First-principles data

[GW (G0W0@r2SCAN)] wurtzite zinc sulphide: calculated minimum direct band gap = 3.764 eV [measured: band gap = 3.91 eV (2H, 2 K, gap at Gamma)]
[rev-vdW-DF2] Hf2VS6 (R-3), (0001) plane strained biaxially by +3%: total magnetic moment per atom = 0.11 μB/atom
[GGA-PBEsol] zinc-blende cadmium selenide (F-43m): elastic stiffness coefficient c44 = 22.47 GPa, Poisson's ratio νH in the Hill approximation = 0.367, vL (polycrystal) = 3.598 km/s, polycrystalline transverse sound velocity = 1.650 km/s, θD from the mean sound velocity = 181.7 K [measured: CdSe (P63mc): Poisson's ratio = 0.37, longitudinal speed of sound = 3.57 km/s (single crystal, low temperature, resonant Brillouin scattering), transverse speed of sound = 1.59 km/s, Debye temperature = 181 K]
[GGA-PBEsol] CdHf2Mo (P4/mmm): θD from the mean sound velocity = 254.3 K
[DFT-LDA] Y4SeS2 (R-3m): V/N = 22.5 A^3/atom
[WC] Ta3W3Mo2 (Immm), +1.2% uniaxial strain along [001]: calculated bandgap = 0.00 eV
[GGA-PBEsol] Sn2MnTe2F2 (P-4m2): formation energy from the elements = -0.95 eV/atom
[v2-sregTM] Cr6IrRh (Pm-3): electronic density of states near the Fermi level (within about 0.2 eV) = 1.522 states/eV per atom
[DFT-LDA] Co3Ni3Ge2Si4 (Pm), P = 16 GPa (remark: doubtful: the average over energy may be far from the value at the Fermi level itself, and can even change the other way): electronic density of states near the Fermi level (within about 0.4 eV) = 0.457 states/eV per atom
[r²SCAN] ScAgV2O7 (C2), uniaxial [100] strain of -0.8%: V/N = 13.7 A^3/atom
[r2SCAN+D4] C4H3N3 (Pc) (remark: doubtful): harmonic mean of the directional hole effective masses = 5.850 mₑ
[SG4] Cu2ZnSnSe2Te2 (C2), uniaxial [001] strain of +1.5%: electronic density of states near the Fermi level (within about 0.2 eV) = 0.079 states/eV per atom
[GFN1-xTB (tight binding)] Ti8C2N3 (C2/m), +1.5% biaxial strain in the (001) plane: V/N = 11.7 A^3/atom
[HSE] Hf2ZrCo (Cmc21): electronic density of states near the Fermi level (within about 0.2 eV) = 0.798 states/eV per atom
[r2SCAN+rVV10] hafnium nitride (P6_3/mmc), uniaxial [0001] strain of -0.75%: V/N = 11.5 A^3/atom [measured: unstrained HfN (Fm-3m): volume = 11.53 Å³/atom (diffraction)]
[BLYP] CrAg2 (I4/mmm): calculated bandgap = 0.00 eV